Computed values

compound	symmetry	case	functional	calculated band gap [eV]	expt.
Ba2Cl6Zn	P-3	-	r2SCAN+rVV10	4.86	-
Cs4Se14Zr3	C2/c	-	HSE	2.31	-
CuI7	P1	-	HSE	1.23	-
(NO2)NO2Cl2F4	Pm	-	HSE	4.47	-
trirutile zinc tantalate	-	-	DD-r2SCANH with spin-orbit coupling	5.12	ZnTa2O6 (Pbcn): band gap = 4.36 eV
AgLaTe2	P-421m	-	HSE	1.66	-
PZT 50/50 (Pb2ZrTiO6)	I4mm	-	DD-r2SCANH with spin-orbit coupling	3.55	-
tin selenohypodiphosphate (Sn2P2Se6)	R-3	-	DD-RSH-CAM with spin-orbit coupling	1.52	Sn2P2Se6 (Pc): band gap = 2.0 eV (77 K)
alpha-hafnium nitride iodide	-	start: r²SCAN	GW (G₀W₀@r2SCAN)	3.29	-
AuInCl4	C2/c	-	r2SCAN+rVV10	1.77	-
inverse spinel magnesium gallate	Imma	-	DD-r2SCANH with spin-orbit coupling	6.00	-
As2H4O9Ti	I4	start: r²SCAN	GW (G₀W₀@r2SCAN)	6.47	-
CaNa2O4Zr	P1	-	PBE0	6.02	-
BaO3S2	Pnma	-	HSE	4.98	-
KSbF6	P42/mcm	-	r2SCAN+rVV10	6.22	-
ClO4PbRe	Cm	-	HSE	3.78	-
lithium aluminum disulfide (LiAlS2)	I-42d	-	an optimally tuned hybrid	5.64	-
Be2N4WZn	Pc	-	HSE	3.74	-
cation-ordered rock-salt lithium orthoniobate	-	-	PBE0	6.41	-
CdBr2	P63mc	-	r2SCAN+rVV10	3.45	CdBr2 (R-3m): optical gap = 4.96 eV (lowest exciton absorption band)
6H-lead(II) iodide	-	-	vdW-DF3-opt2	2.09	PbI2 (P-3m1): band gap = 2.32 eV (298 K, direct)
Ra3Sn2Te2	R-3m	-	vdW-DF3-opt2	0.00	-
Ga2Si2Sr	I4/mmm	-	r²SCAN	0.00	-
CdO6Sn2Sr	R3	-	r²SCAN	2.34	-
CoPS	Pca21	-	HSE	2.12	CoPS (pyrite-type derivative, tetragonal): band gap = 0.4 eV (298 K)
GeLiSbTe3	P31	-	HSE	1.09	-
Hg9Se	R-3m	-	r2SCAN+rVV10	0.00	-
half-Heusler BiNiSc	F-43m	-	r²SCAN	0.26	-
GaSSi	R-3m	-	HSE	1.79	-
AcKPo2	I41/amd	-	HSE	2.05	-
Li4Si3Zn5	P-6m2	-	GGA-PBEsol	0.00	-
LiThCuP2	P3m1	-	HSE	1.03	-